First-principles data

formula  space group  observed  functional  remark  E_form [eV per atom]
ordered TaPTe0.75Se0.25  C2  -  DFT (r2SCAN)  -  -0.52
L12 Ni3In  -  Ni3In (P63/mmc): formation enthalpy = -47.1 kJ/mol (at 298 K)  hybrid DFT (HSE06)  -  -0.11
SrHSI  P63mc  -  RPA@r²SCAN  -  -1.53
Zn2GeO4  Imma  -  N12  -  -1.57
Mg2AuGaS4  I-42m  -  DFT (r2SCAN)  -  -1.07
InSbSSe2  P3m1  -  optPBE-vdW  -  -0.43
Ta5MoN6  Imm2  -  hybrid DFT (HSE06)  doubtful: it includes the strain energy of another functional's geometry  -1.14
Ti2NbMg  P4/mmm  -  SOGGA11  -  0.08
ordered Cd0.2Mg0.4Zn0.4Se  R3m  -  SevenNet-l3i5 (machine-learned potential)  -  -0.89
GdAuZn2Ga  I-4m2  -  DFT (PBEsol)  -  -0.47
Cr10MnCu  C2/m  -  r²SCAN+rVV10  doubtful  0.22
BaMg2Pt  R3m  -  DFT (PBEsol)  -  -0.46
TiP-type HfP  -  -  DFT-LDA  -  -1.41
chalcopyrite ZnSiN2  -  -  SevenNet-l3i5 (machine-learned potential)  -  -0.82
ordered PbS0.25Se0.5Te0.25  R3m  -  AM05  -  -0.30
RbClF2  R-3m  -  DFT (PBEsol)  -  -1.74
Nb2PdC  R-3m  -  RPA@r²SCAN  -  -0.48
ScHfZnGa  P4mm  -  DFT (PBEsol)  -  -0.42
V7Cu  Im-3m  -  hybrid DFT (HSE06)  doubtful: it includes the strain energy of another functional's geometry  0.08
Ta2MoIr  Fm-3m  -  RPA@r²SCAN  -  -0.41
Ga3Al2As4Sb  Cm  -  hybrid DFT (HSE06)  -  -0.46
TiVPd8  P4/m  -  DFT (PBEsol)  -  -0.36
BiSe2  P-1  -  PET-OMat-S (machine-learned potential)  doubtful: it includes the strain energy of another functional's geometry  -0.27
TiV  P21/m  -  hybrid DFT (HSE06)  doubtful: it includes the strain energy of another functional's geometry  0.11